| Formula | Space group | Functional | Volume [Å³ per atom] | measured |
|---|---|---|---|---|
| Cs8PtAu6 | Fm-3m, cubic | r²SCAN | 51.6 | - |
| Y2ZrGeTe6 | P-1, triclinic | r2SCAN+rVV10 | 33.0 | - |
| MgV8O20 | Pm, monoclinic | r2SCAN+rVV10 | 12.2 | - |
| Ba2Bi2OSe4 | Pnma | r²SCAN | 30.5 | - |
| Al2NbO5 | P-1, triclinic | r²SCAN | 10.7 | - |
| AlB2-type ScB2 | P6/mmm | r²SCAN | 10.1 | volume = 10.08 Å³/atom (diffraction) |
| Sc2SbTe3 | Cm | r2SCAN+rVV10 | 29.8 | - |
| SrLa2ZnO5 | P4/mmm | r²SCAN | 16.0 | - |
| NbReCo | Imma, orthorhombic | r²SCAN | 14.7 | - |
| Mo2Sb3P2 | Imm2, orthorhombic | r2SCAN+rVV10 | 21.1 | - |
| Nb4Ge3 | P-3m1, trigonal | r²SCAN | 17.2 | - |
| CoGaGeO5 | Pnma, orthorhombic | r2SCAN+U | 11.1 | - |